First-principles data

Compound, Space group, Case, Functional, Remark, Result, experiment
NbSnS2Se2, P-3m1, "Al substituting for Sn, 1 in 4", rVV10, -, density of states within about 0.4 eV of the Fermi level 0.363 states/eV per atom, -
C14 Mg₂Lu, "P6₃/mmc, No. 194", -, DFT-PBEsol, -, volume 24.2 Å³ per atom, -
AuBiAs, P213, -, PBEsol+D3(BJ), -, density of states within about 0.4 eV of the Fermi level 0.442 states/eV per atom, -
zinc blende aluminum monophosphide, -, -, DFT-PBEsol, -, computed band gap 1.45 eV, "band gap 2.45 eV (300 K, indirect absorption edge)"
Cd₃Zn₂Se₂Te₃(100) surface, "Imm2, No. 44", 6.5 Å film, DFT-r2SCAN, -, computed band gap 1.66 eV, -
Ca3PdIn3Ge2, P-62m, "(10-10) surface, 12.6 Å film", DFT-HSE06, -, density of states within about 0.2 eV of the Fermi level 0.413 states/eV per atom, -
titanium orthosilicate, "I4₁/a, No. 88", -, DFT-r2SCAN, -, volume 8.9 Å³ per atom, -
Hg₃Zn₃Se₂Te₄, "Pmm2, No. 25", -, Stillinger-Weber (force field), -, volume 28.8 Å³ per atom, -
Sr₂Sb₂Te(101) surface, "I4/mmm, No. 139", 8.3 Å film, DFT-PBEsol, -, surface energy 0.43 J/m², -
SrBeSbH(112̄0) surface, "P3m1, No. 156", 12.6 Å film, MS-PBEl, -, ionization potential 4.20 eV, -
MoCo₃Si₅, "I4̄m2, No. 119", "neutral molybdenum on the silicon site (site 3 of 3), 36-atom cell", optPBE-vdW, -, density of states within about 0.4 eV of the Fermi level 0.317 states/eV per atom, -
KAgOsCl₆, "P312, No. 149", "substitutional iodine on the chlorine site, 1 in 18", r2SCAN+rVV10, -, net spin moment of the cell 6 μB; largest spin moment on one atom 1.492 μB, -
ScCu₄P₂, "R3̄m, No. 166", -, DFT-r2SCAN, -, volume 13.4 Å³ per atom, -
Zr₂Zn₃Ga₃, "Pmmm, No. 47", "neutral vacancy on the zinc sublattice (site 1 of 3), 32-atom cell, from the pure elements", DFT-PBEsol, -, formation energy 1.71 eV, -
ReSeTe, -, "substitutional arsenic on the selenium site (site 1 of 2) in a sheet, 1 in 12", DFT-r2SCAN, -, computed widest gap near the Fermi level 0.968 eV; computed gap between filled and empty levels 0.000 eV, -
RbKNaSb(101̄0) surface, "P3̄m1, No. 164", 4.9 Å film, DFT-HSE06, -, electron affinity 1.32 eV, -
RbLi2F3, Immm, "(100) surface, 3.8 Å film", SevenNet-l3i5 (machine-learned potential), -, surface energy 0.36 J/m², -
KCNS(010) surface, "Pbcm, No. 57", 9.9 Å film, HSE06@PBE, -, computed band gap 5.34 eV, -
Na₂CdGeO₄(100) surface, "I4̄, No. 82", 10.3 Å film, DFT-r2SCAN, -, ionization potential 6.33 eV, -
TiAuAl(112̄0) surface, "P6₃/mmc, No. 194", 4.4 Å film, r2SCAN+D3(BJ)+SOC, -, computed band gap 0.00 eV, -
Ca2CuZn4Ge3, P-4m2, "neutral Ge vacancy (4-fold site), 30-atom cell", DFT-PBEsol, -, density of states within about 0.4 eV of the Fermi level 0.338 states/eV per atom, -
LaHfAs₂(112̄0) surface, "R3̄m, No. 166", 10.0 Å film, DFT-r2SCAN, -, density of states within about 0.2 eV of the Fermi level 0.365 states/eV per atom, -
211 MAX phase Nb₂AlC, -, "substitutional palladium on the niobium site, 1 in 16", DFT-r2SCAN, -, lattice constant a 3.109 Å; lattice constant c 13.88 Å; mean distance from the doped site to its 3 nearest neighbours 2.411 Å; change in volume per atom -0.233 %, -
RbTl₂ClBr₂, "Cm, No. 8", -, DFT-PBEsol, -, shear modulus (Hill average) 7.33 GPa; Young's modulus (Hill average) 19.48 GPa; highest zone-centre vibration of the computed cell 136.6 cm⁻¹; energy of mixing from Tl3ClBr2 and Rb3ClBr2 in the P-3m1 structure 0.687 meV/atom; Poisson's ratio (Hill average) 0.329; longitudinal speed of sound in a polycrystal 2.309 km/s, -
FeRhS₄(010) surface, "P2₁/c, No. 14", 11.0 Å film, DFT-PBEsol, -, work function 4.93 eV, -
Si₅C, "Cmc2₁, No. 36", "substitutional nitrogen on the carbon site, 1 in 6", vdW-DF-cx, -, density of states within about 0.4 eV of the Fermi level 0.117 states/eV per atom, -
Zr₃Nb₃Au₂, "R32, No. 155", -, DFT-HSE06, -, density of states within about 0.4 eV of the Fermi level 0.435 states/eV per atom, -
MnRuCoGa, "F4̄3m, No. 216", "substitutional germanium on the gallium site, 1 in 8", PET-OMat-S (machine-learned potential), -, substitution energy -0.15 eV, -
BaH2Cu3V2O10, C2/m, -, r2SCAN-L, not the ground state, largest spin moment on one atom 0.667 μB, -
La₅Sb₃Br, "P6₃/mcm, No. 193", "neutral vacancy on the bromine sublattice, 36-atom cell", DFT-PBEsol, -, density of states within about 0.4 eV of the Fermi level 0.834 states/eV per atom, -
SrAuP, "I4̄m2, No. 119", "neutral vacancy on the phosphorus sublattice, 30-atom cell, from the pure elements", SOGGA, doubtful: it includes the strain energy of another functional's geometry, formation energy 1.76 eV, -
TiRu₆Al₅, "Cmmm, No. 65", -, r2SCAN+SOC, doubtful: it includes the strain energy of another functional's geometry, formation energy -0.77 eV per atom, -